DFT results

With vdW-DF-cx, we obtain for the SnPbSSe(11-20) surface (R3m) (8.4 Å thin film) an ionization energy of 4.42 eV.
Calculations on an isolated sheet of α-titanium(III) chloride (1 monolayer) with LDA yield a magnetization M of 0.25 Bohr magnetons per atom.
Calculations on the Zr2Cu(110) surface (C2/m) (9.0 Å thin film) with PBEsol yield a ⟨dNN⟩ of 2.618 Å, a separation of the film's two opposite outermost atomic planes of 8.019 Å and a minimum distance between any two atoms of 2.457 Å.
With PBE, we obtain for rock-salt LiCl (Fm-3m) an average volume per atom of 17.1 A^3/atom. Experimentally, it has a volume of 17.00 Å³/atom (diffraction).